Computed values

## rhombohedral NaBa3NbO6 in R-3c, no. 167
r²SCAN results
remark: without LO-TO splitting
maximum zone-center phonon frequency (no LO-TO splitting): 675 cm-1

## Mg2ZnSb2 in Ibam
r²SCAN results
remark: without LO-TO splitting
maximum zone-center phonon frequency (no LO-TO splitting): 205 cm-1

## monoclinic ordered Mg0.5Hg0.5Se in Cm, no. 8
r²SCAN+rVV10 results
remark: without LO-TO splitting
maximum zone-center phonon frequency (no LO-TO splitting): 295 cm-1

## tetragonal Ag2BeSnS4 in I-42m, no. 121
r²SCAN results
remark: without LO-TO splitting
maximum zone-center phonon frequency (no LO-TO splitting): 540 cm-1

## CsCd4As3 in P4/mmm
r²SCAN+rVV10 results
remark: without LO-TO splitting
maximum zone-center phonon frequency (no LO-TO splitting): 187 cm-1

## rhombohedral Mg3Sn(CO3)4 in R32, no. 155
r²SCAN results
remark: has imaginary modes; without LO-TO splitting
maximum zone-center phonon frequency (no LO-TO splitting): 1485 cm-1

## orthorhombic Y3RuO7 in C2221, no. 20
r²SCAN results
remark: without LO-TO splitting
maximum zone-center phonon frequency (no LO-TO splitting): 778 cm-1

## tetragonal La4Si2O7S3 in I41/amd, no. 141
r²SCAN results
remark: without LO-TO splitting
maximum zone-center phonon frequency (no LO-TO splitting): 1012 cm-1

## cubic Y2ZnSe4 in Fd-3m, no. 227
r²SCAN+rVV10 results
remark: without LO-TO splitting
maximum zone-center phonon frequency (no LO-TO splitting): 244 cm-1

## monoclinic Cs2NaMn(CN)6 in P21/c, no. 14
r²SCAN results
remark: without LO-TO splitting
maximum zone-center phonon frequency (no LO-TO splitting): 2179 cm-1
experimental value: highest zone-centre phonon 2122 cm⁻¹ (powder, infrared absorption)

## orthorhombic YVO3 in Imma, no. 74
r²SCAN+U results
remark: has imaginary modes; without LO-TO splitting
maximum zone-center phonon frequency (no LO-TO splitting): 706 cm-1

## monoclinic CuZrF6·4H2O in P21/c, no. 14
r²SCAN+rVV10 results
remark: without LO-TO splitting
maximum zone-center phonon frequency (no LO-TO splitting): 3582 cm-1

## rhombohedral Sr4IrO6 in R-3c, no. 167
r²SCAN results
remark: without LO-TO splitting
maximum zone-center phonon frequency (no LO-TO splitting): 585 cm-1

## rhombohedral Lu6RuO12 in R-3, no. 148
r²SCAN results
remark: without LO-TO splitting
maximum zone-center phonon frequency (no LO-TO splitting): 644 cm-1

## K2AsH in Cmcm
r²SCAN+rVV10 results
remark: without LO-TO splitting
maximum zone-center phonon frequency (no LO-TO splitting): 2003 cm-1

## rhombohedral La4Ce3YN8 in R-3m, no. 166
r²SCAN results
remark: without LO-TO splitting
maximum zone-center phonon frequency (no LO-TO splitting): 459 cm-1